Simulation summary

Calculations on the (100) surface of V2SeS (space group Pmmn) (6.4 Å film) with DFT-PBEsol yield a surface energy of 1.1 J/m2.

Calculations on a (110)-oriented SrCaSbI surface (space group P4/mmm, #123) (6.6 Å film) with HSE06+D4 yield a computed band gap of 1.5 eV.

With DFT-PBE, we obtain for HfSnGe2O8 (space group C222, #21) a formation energy of -2.0 eV/atom.

With revPBE, we obtain for a (001)-oriented InTe surface (space group Fm-3m, #225) (15.7 Å film) a computed band gap of 0.0 eV. Experiment gives bulk InTe (tetragonal TlSe-type, I4/mcm) a band gap of 0.4 eV (77 K, scanning tunnelling spectroscopy).